Computed values

crystal, symmetry, theory, result, experiment
NaMo2(PO4)3, C2, HSE06 hybrid DFT, max abs(m) in Mo atomic spheres 1.09 μ_B, -
Rb6GeF12, R-3, HSE06 hybrid DFT, max abs(m) in F atomic spheres 0.34 μ_B, -
WCrSr2O6, P21/c, HSE06 hybrid DFT, max abs(m) in Cr atomic spheres 2.34 μ_B; max abs(m) in W atomic spheres 0.39 μ_B, "WCrSr2O6 (Fm-3m): ordered moment -0.33 μB (powder, for W, XMCD sum rules)"
orthorhombic lanthanum titanium trioxide, Pnma, HSE06 hybrid DFT, max abs(m) in Ti atomic spheres 0.65 μ_B, "ordered moment 0.46 μB (orthorhombic, for Ti)"